## 10H-ZnS, uniaxial strain ε = -1% along [11-20]
GGA-PBEsol results
cell volume per atom: 19 Å³/atom
lab value: unstrained ZnS (10-layer polytype, P63mc): volume = 19.76 Å³/atom (diffraction)

## demicheleite-(Br) (BiSBr), uniaxial strain ε = +1.2% along [010]
r2SCAN+rVV10 results
cell volume per atom: 27 Å³/atom
lab value: unstrained BiSBr (Pnma): volume = 26.00 Å³/atom (diffraction)